Computed values

Task: estimate the PBE result for ordered AlAs0.5P0.5 (space group R-3m).
Answer: crystallographic density Dx 3.800 g/cc, average nearest-neighbor distance 2.568 Å, lattice constant a 3.636 Å, cell length c 18.31 Å and ⟨d⟩ from the As site to its 6 NNs 2.653 Å

Task: estimate the PBEsol result for Pd2LiBi (space group Fm-3m).
Answer: crystallographic density Dx 10.62 g/cc, average nearest-neighbor distance 2.793 Å, lattice constant a 6.449 Å and ⟨d⟩ from the Li site to its 8 NNs 2.793 Å

Q: What does LDA give for MgZnCu (space group Imma)?
A: The crystallographic density Dx is 5.988 g/cc, the average nearest-neighbor distance is 2.597 Å, the lattice constant a is 4.928 Å, the lattice parameter b is 4.975 Å, the cell length c is 6.933 Å and the ⟨d⟩ from the Zn site to its 12 NNs is 2.682 Å.

Q: What does rev-vdW-DF2 give for TiPt4Te6Se4 (space group P3m1)?
A: The crystallographic density Dx is 8.914 g/cc, the average nearest-neighbor distance is 2.656 Å, the lattice constant a is 3.909 Å and the ⟨d⟩ from the Pt site to its 6 NNs is 2.626 Å.

Q: What does PBEsol give for VCr2Sn (space group Fm-3m) (remark: doubtful)?
A: The crystallographic density Dx is 8.024 g/cc, the average nearest-neighbor distance is 2.640 Å, the lattice constant a is 6.096 Å and the ⟨d⟩ from the Cr site to its 8 NNs is 2.640 Å.

Q: What does PBEsol give for ordered CdS0.75Se0.25 (space group P3m1)?
A: The crystallographic density Dx is 5.081 g/cc, the average nearest-neighbor distance is 2.535 Å, the lattice constant a is 4.165 Å, the cell length c is 27.19 Å and the ⟨d⟩ from the Cd site to its 4 NNs is 2.551 Å.

Task: estimate the PBE+D3(BJ) result for Zr2Pt2SSe7 (space group P3m1).
Answer: crystallographic density Dx 7.299 g/cc, average nearest-neighbor distance 2.578 Å, lattice constant a 3.714 Å, cell length c 22.05 Å and ⟨d⟩ from the Zr site to its 6 NNs 2.657 Å

Q: What does PBEsol give for Ru2RhNi (space group Pmmm)?
A: The crystallographic density Dx is 11.87 g/cc, the average nearest-neighbor distance is 2.533 Å, the lattice constant a is 2.629 Å, the lattice parameter b is 3.725 Å, the cell length c is 5.194 Å and the ⟨d⟩ from the Rh site to its 14 NNs is 2.792 Å.

Task: estimate the PBEsol result for half-Heusler TiPtGe (under biaxial strain of -0.8% in the (001) plane).
Answer: crystallographic density Dx 10.17 g/cc, average nearest-neighbor distance 2.558 Å, minimum distance from Pt to its nearest neighbors 2.558 Å, maximum distance from Pt to its first-shell neighbors 2.558 Å and εzz (z normal to the (001) plane) 1.018 %

Q: What does PBEsol give for RuPtPdNi (space group Pmmm)?
A: The crystallographic density Dx is 14.32 g/cc, the average nearest-neighbor distance is 2.661 Å, the lattice constant a is 3.761 Å, the lattice parameter b is 3.765 Å, the cell length c is 3.778 Å and the ⟨d⟩ from the Ru site to its 12 NNs is 2.664 Å.

Task: estimate the PBEsol result for Cd3Zn (space group Pm-3m).
Answer: crystallographic density Dx 8.714 g/cc, average nearest-neighbor distance 3.005 Å, lattice constant a 4.249 Å and ⟨d⟩ from the Cd site to its 12 NNs 3.005 Å

Task: estimate the r2SCAN result for Pd2PSb2I (space group P21).
Answer: crystallographic density Dx 7.559 g/cc, average nearest-neighbor distance 2.603 Å, lattice constant a 6.435 Å, lattice parameter b 6.443 Å, cell length c 6.542 Å and conventional unit cell angle β 95.85 degrees

Q: What does LDA give for Mo3Mn3IrAu (space group Pm)?
A: The crystallographic density Dx is 13.12 g/cc, the average nearest-neighbor distance is 2.512 Å, the lattice constant a is 5.360 Å, the lattice parameter b is 4.216 Å, the cell length c is 5.391 Å and the conventional unit cell angle β is 119.0 degrees.

Experiment gives unstrained Si3N4 (phase not stated) a density of 3.184 g/cm³.
Q: What does PBEsol give for willemite-II trisilicon tetranitride (under biaxial strain of +3% in the (001) plane)?
A: The crystallographic density Dx is 3.372 g/cc, the average nearest-neighbor distance is 1.761 Å, the minimum distance from Si to its nearest neighbors is 1.761 Å, the maximum distance from Si to its first-shell neighbors is 1.771 Å and the εzz (z normal to the (001) plane) is -3.137 %.

Experimentally, ZrO2 (P21/c) has a density of 5.65 g/cm³ (monoclinic) and a = 5.148, b = 5.203, c = 5.316 Å (on the paper's own axes).
Q: What does PBEsol give for monoclinic zirconium(IV) oxide (space group P21/c)?
A: The crystallographic density Dx is 5.866 g/cc, the average nearest-neighbor distance is 2.082 Å, the lattice constant a is 5.128 Å, the lattice parameter b is 5.212 Å, the cell length c is 5.295 Å and the conventional unit cell angle β is 99.61 degrees.

Task: estimate the PBE result for zincblende tin monocarbide.
Answer: crystallographic density Dx 6.584 g/cc, average nearest-neighbor distance 2.204 Å, lattice constant a 5.090 Å and ⟨d⟩ from the Sn site to its 4 NNs 2.204 Å